r2SCAN run on Na2SiH6 in P-3m1 finished: mass density = 1.57 g cm⁻³, energy relative to the most stable decomposition products = -4 meV/atom, cohesive energy = 2.45 eV per atom
r2SCAN run on LiCu2NbS4 in P-42m, #111 finished: clamped-ion dielectric permittivity ε(∞) = 5.83
r2SCAN run on TaO(PO4) in Ama2 (remark: without LO-TO splitting) finished: maximum zone-center phonon frequency (no LO-TO splitting) = 1232 cm^-1
r2SCAN run on YTi2O5F in Pmc21 finished: magnetization M = 0.0 μB per atom
r²SCAN+rVV10 with independent particles and r²SCAN+rVV10's gap run on Na5AuSb2 in R-3m finished: high-frequency dielectric constant ε∞ in the independent-particle approximation = 9.28, polarization anisotropy of the absorption onset = 0.06 eV
r²SCAN+rVV10 run on hexagonal CsCdCl3 in P63/mmc, #194 finished: heat of formation = -1.9 eV per atom; vs experiment: formation enthalpy -873 kJ/mol (6-layer polytype, powder, 298.1 K, solution calorimetry)
the Wannier-Mott model (on r²SCAN's masses and permittivity) run on stannite Cu2CdSiTe4 finished: a_exc (Wannier-Mott) = 84.1 angstrom, Eb (Wannier-Mott) = 0.008 eV
r2SCAN run on CaCuZn4 in P-6m2, #187 finished: solar absorption efficiency of a flat surface = 28 %, plasmonic quality factor −ε1/ε2 at 800 nm = 1.71, 800 nm reflectivity = 82 %, daylight transmittance at a film thickness of 10 nm = 33 %, variation of reflectance R with polarisation at 800 nm = 5 points, principal plasma energy ratio ħω_p,mid/ħω_p,max = 0.78
r2SCAN run on AlNbO3 in P-6m2 finished: mass density = 5.50 g cm⁻³, cohesive energy = 6.66 eV per atom
PBEsol, from the optical spectrum run on Mg3Pd3SnSb2 in P3m1, #156, wavelength: 633, thickness: 10 finished: free-carrier plasma frequency ωp = 5.53 eV
r2SCAN run on GaAl2BC3 in P63cm, #185 finished: volume = 12 Å^3/atom
r2SCAN run on Lu(H2PO2)3 in C2/m, #12 finished: magnetization M = 0.0 μB per atom
r2SCAN run on RbLiPb2Te3 in R3m finished: mass density = 5.99 g cm⁻³, energy relative to the most stable decomposition products = 21 meV/atom, cohesive energy = 2.92 eV per atom
r²SCAN with independent particles and G0W0's gap, where absorption reaches 1 per μm run on Li3LaSbAs in P2/m, #10, gap: G0W0, wavelength: 1064, thickness: 500 (remark: by direct transitions alone, 0.52 eV above the indirect gap) finished: E(α = 1 μm⁻¹) = 1.17 eV
PBEsol run on NiAs-type CoSb in P63/mmc, #194 finished: ρph(300 K) along the most conductive axis = 8.73 μΩ cm, ρ_max/ρ_min over crystal directions = 1.92, electron-phonon resistivity at 77 K in the Ziman approximation = 1.68 μΩ cm, temperature coefficient of the phonon-limited resistivity at 300 K = 0.36 % per K, electron momentum relaxation time at 300 K (Drude model) = 15.6 fs, unscreened plasma energy ħω_p calculated with the PBEsol functional = 5.50 eV
G0W0@r²SCAN (with r²SCAN's spin-orbit coupling added) run on CaGa2SbH2 in P1, #1 finished: calculated Eg^dir (G0W0+SOC) = 1.41 eV, calculated energy difference between the lowest direct and fundamental quasiparticle gaps (G₀W₀ including spin–orbit coupling) = 0.29 eV